Computed values

ZrSn2SSe5 in Cm; revM06; calculated widest band gap in the vicinity of the Fermi level: 2.540 eV; calculated E$_{LUMO}$ − E$_{HOMO}$: 2.540 eV
TaLaBa$_2$O$_6$ in #148; DD-RSH-CAM; calculated widest band gap in the vicinity of the Fermi level: 6.386 eV; calculated E$_{LUMO}$ − E$_{HOMO}$: 6.386 eV
Zn$_3$Hg$_2$Cd$_2$Te$_7$ in #8, neutral vacancy on the Te sublattice (V$_{Te}$) (site 5 of 7), calculated in a cell of 42 atoms; r2SCAN meta-GGA; calculated widest band gap in the vicinity of the Fermi level: 0.698 eV; calculated E$_{LUMO}$ − E$_{HOMO}$: 0.698 eV
FeZn$_5$Mg$_2$Se$_4$Te$_4$ in #156, well-separated dopants; TM; calculated widest band gap in the vicinity of the Fermi level: 0.577 eV; calculated E$_{LUMO}$ − E$_{HOMO}$: 0.000 eV
ordered CdS$_{0.4}$Te$_{0.6}$ in #44, neutral vacancy on the Te sublattice (V$_{Te}$) (site 1 of 2), calculated in a cell of 30 atoms; TASK; calculated widest band gap in the vicinity of the Fermi level: 1.808 eV; calculated E$_{LUMO}$ − E$_{HOMO}$: 1.808 eV
MoBaO$_4$ in #141, vanadium incorporated on the Mo sublattice, substitution level 1/8; HSE06 hybrid DFT; calculated widest band gap in the vicinity of the Fermi level: 3.855 eV; calculated E$_{LUMO}$ − E$_{HOMO}$: 1.169 eV; total spin moment per cell: 1 Bohr magnetons; maximum spin magnetic moment on a single atom: 0.275 Bohr magnetons [experiment: undoped MoBaO4 (scheelite, I41/a): optical gap = 4.5 eV (powder, ball-milled 5 h at 500 rpm, crystallite size 24 nm, UV-Vis absorption)]
TiVO4 in P-1; HSE06 hybrid DFT (remark: doubtful); calculated widest band gap in the vicinity of the Fermi level: 2.710 eV
SnSSe in R3m, neutral H interstitial, 24-atom cell; HSE06 hybrid DFT; calculated widest band gap in the vicinity of the Fermi level: 1.031 eV; calculated E$_{LUMO}$ − E$_{HOMO}$: 0.000 eV [experiment: SnSSe (alloy, P-3m1): band gap = 1.59 eV (nanostructure, diffuse reflectance)]